DFT results

vacancy-ordered double perovskite Cs2PdBr6 [Fm-3m] / r²SCAN+rVV10 / highest vibration at Γ, without the longitudinal shift 251 cm⁻¹ / frequency of the strongest Raman line 187 cm⁻¹ / scattering efficiency of the strongest Raman line above 50 cm⁻¹ 10041.0 10⁻⁹ per cm and steradian / scattering efficiency of all the Raman lines above 50 cm⁻¹, longitudinal ones aside 17655.7 10⁻⁹ per cm and steradian / share of the strongest Raman line in the area of all above 50 cm⁻¹, longitudinal ones aside 57 %; vs measured: highest zone-centre phonon = 255 cm⁻¹ (powder, far-infrared ATR peak)
InMo3Te3 [P6_3/m, no. 176] / PBEsol, quasi-harmonic to first order / mean linear thermal expansion at 300 K by PBEsol 21.0 10⁻⁶/K / mean Grüneisen parameter at 300 K by PBEsol 1.30 / thermal pressure coefficient at 300 K by PBEsol 2.10 MPa/K
Mn2Pt2Si [I4/mmm, no. 139] / DFT (r2SCAN) / density 12.14 g/cm³ / energy above competing phases 244 meV/atom / cohesive energy 4.96 eV/atom / states at Fermi level 0.31 per eV per atom
Bi2Se3 [C2/m] / r²SCAN+rVV10 / formation energy -0.42 eV/atom; vs measured: Bi2Se3 (R-3m): formation enthalpy = -140.2 kJ/mol (298 K)
KIrTe2 [P-3m1, no. 164] / DFT (r2SCAN) / calculated least direct gap 1.34 eV
KCN2H [Cm, no. 8] / DFT (r2SCAN) / calculated band gap 4.16 eV
Rb2AuP [Cmcm] / r²SCAN+rVV10 / lowest optical vibration at Γ 47 cm⁻¹ / highest vibration at Γ, with the longitudinal shift 313 cm⁻¹
CrO3 [Cmcm, no. 63] / r²SCAN, of the electrons alone, at long wavelengths / birefringence 0.496 / refractive index 2.033; vs measured: CrO3 (Ama2): refractive index = 1.634 (film, at 193 nm)
Na3LiTi2O6 [P3112] / hybrid DFT (HSE06) / electronic permittivity 3.71 / lowest optical vibration at Γ 72 cm⁻¹ / highest vibration at Γ, with the longitudinal shift 733 cm⁻¹
NaHg [I4/mmm, no. 139], wavelength: 800, thickness: 10 / DFT (PBEsol) / least plasma energy over polarisations 5.17 eV / ratio of the second-greatest to the greatest of the three principal plasma energies 1 / width of the clear window above the lowest plasmon 0.00 eV / reflectance at 800 nm 91 % / plasmonic quality −ε1/ε2 at 800 nm 4.95 / lightness L* 76
Rb2NaScF6 [Fm-3m] / r²SCAN+rVV10 / static dielectric constant 6.8
Si(NH2)F3 [C222_1, no. 20] / r²SCAN+rVV10 / calculated band gap 7.68 eV